First-principles data

Zr3CN2 (space group P-3m1, no. 164), Sn(Zr) (next to 3 C and 3 N), substituted fraction x = 1/12 by SevenNet-0 (machine-learned potential) → ΔE_sub 4.85 eV
alpha-GeSe (space group Pnma, no. 62), nanosheet, 3-layer slab by rev-vdW-DF2 → conduction band minimum below the vacuum level 3.85 eV [lab value: GeSe (Pnma): electron affinity 4.27 eV (ionisation energy less the band gap)]
ScZnAlO4 (space group R3m, no. 160) by rigid-ion Morse (force field) → lowest Γ-point phonon frequency excluding acoustic modes (imaginary reported as negative) 129.9 1/cm
ordered Sn0.2Si0.8C (space group R3m, no. 160) by PBEsol → a-axis length 3.176 angstrom, c-axis length 39.13 angstrom
(010)-oriented InGa2As3 surface (space group Cmc21, no. 36), film thickness 7.1 Å by PBEsol → specific surface energy 0.53 J/m2
Hf2TiVO8 (space group Cmm2), neutral O vacancy (site 2 of 4), 24-atom cell by PBEsol (remark: doubtful) → electronic density of states near the Fermi level (within about 0.4 eV) 0.300 states/eV per atom, spin polarization P close to the Fermi level 93.82 %, highest spin moment of any atom 1.597 μB
(10-10)-oriented TaCu surface (space group R-3m, no. 166), film thickness 6.4 Å by PBE → electronic density of states near the Fermi level (within about 0.2 eV) 0.954 states/eV per atom
Hf3CN2 (space group P-3m1, no. 164) by PBE → electronic density of states near the Fermi level (within about 0.2 eV) 0.268 states/eV per atom, G_Hill 177.4 GPa, Young's modulus (Voigt–Reuss–Hill average) 432.7 GPa, single-crystal elastic constant C11 487.9 GPa, single-crystal elastic constant C12 134.4 GPa, single-crystal elastic constant C13 152.4 GPa